Computed values

At the DFT-r2SCAN level, HgPSe2S (space group P-1) shows a hole mass in the heaviest direction of 5.80 mₑ, a holes' distance to the next band at their edge of 0.45 eV, an electrons' least distance to the next band, among the states near their edge of 0.40 eV, a holes' least distance to the next band, among the states near their edge of 0.37 eV, a hole mass in the lightest direction within the layers in r2SCAN of 0.27 mₑ and a ratio of the heaviest to the lightest hole mass within the layers in r2SCAN of 16.7.
At the r²SCAN+rVV10 level, orthorhombic ClI₂In₃ (space group No. 63) shows a mean electron effective mass of 0.32 m_e.
At the r²SCAN+rVV10 level, monoclinic HgNa₂S₂ (space group No. 14) shows a change of the mean refractive index with pressure of 26.89 10⁻³ per GPa, a largest stress-optic coefficient of 47.79 per TPa, a largest acousto-optic figure of merit for longitudinal sound of 41.36 10⁻¹⁵ s³/kg and a largest Brillouin figure n⁷p²/ρv of 889 10⁻⁹ m² s/kg.
According to DFT-r2SCAN, ferruccite (NaBF4) (space group Cmcm) has an electronic permittivity by r2SCAN of 1.77.
When ITl (Cmcm) is measured, the band gap is 2.8 eV. At the an optimally tuned hybrid with spin-orbit coupling level, orthorhombic ITl (space group No. 63) shows a computed band gap of 2.59 eV.
According to Boltzmann equation in PET-MAD, on a structure that the potential relaxed and DFT didn't, CaZn2As2 (space group P-3m1) (temperature: 300, grain: 50) has a share of the lattice thermal conductivity that is tunnelling between modes at 300 K by the Boltzmann equation in a learned potential of 4 %, a share of the heat-carrying phonons' scattering that is by four-phonon collisions at 300 K by the Boltzmann equation in a learned potential of 7 %, a free path beyond which half of the heat is carried at 300 K by the Boltzmann equation in a learned potential of 35.1 nm and a mean lattice thermal conductivity in grains of 50 nm at 300 K by the Boltzmann equation in a learned potential of 2.51 W/(m K).
At the DFT-PBE level, tetragonal BiSn₂Sr (space group No. 123) shows a net magnetic moment of 0.00 μB/atom.
According to DFT-PBEsol, cubic Hg₄Ti (space group No. 229) has a net magnetic moment of 0.40 μB/atom.
According to DFT-r2SCAN, La2SiI (space group R-3m) has a density of 5.37 g/cm³, a cohesive energy of 4.64 eV/atom and a states at Fermi level of 0.495 per eV per atom.
At the r²SCAN+rVV10, for the best-conducting or the mean polarisation level, rhombohedral C₆ClKNa (space group No. 160) shows an energy of the lowest plasmon for the best-conducting or the mean polarisation of 2.66 eV.
At the DFT-r2SCAN level, rhombohedral As₃P (space group No. 160) shows a share of sunlight that a flat surface absorbs of 59 %, a plasmonic quality −ε1/ε2 at 633 nm of 0.00, a reflectance at 633 nm of 40 %, a transmittance of daylight through a film 10 nm thick of 32 %, a contrast of the reflectance between polarisations at 633 nm of 6 points and a mean ε2 of the transitions between bands from 800 to 2500 nm of 8.5.
As measured, SrZn5 (Pnma) has a volume of 19.59 Å³/atom (diffraction). According to DFT-r2SCAN, hexagonal SrZn₅ (space group No. 191) has a volume of 18.2 Å³/atom.
According to r²SCAN with independent particles and HSE06's gap, where absorption reaches 1 per μm, monoclinic Ag2Mo2O7 (space group P21/c) (remark: by direct transitions alone, 0.03 eV above the indirect gap) has a photon energy at which absorption reaches 1 per μm of 3.23 eV.
At the DFT-r2SCAN level, tetragonal AuIn₄Mg (space group No. 125) shows a net magnetic moment of 0.00 μB/atom.
According to GW (G0W0@r²SCAN), monoclinic CaCl₂O₄ (space group No. 12) (start: r²SCAN) has a computed band gap of 5.62 eV.
According to DFT-r2SCAN, delafossite AgScO2 (space group R-3m) has a formation energy of -2.49 eV/atom.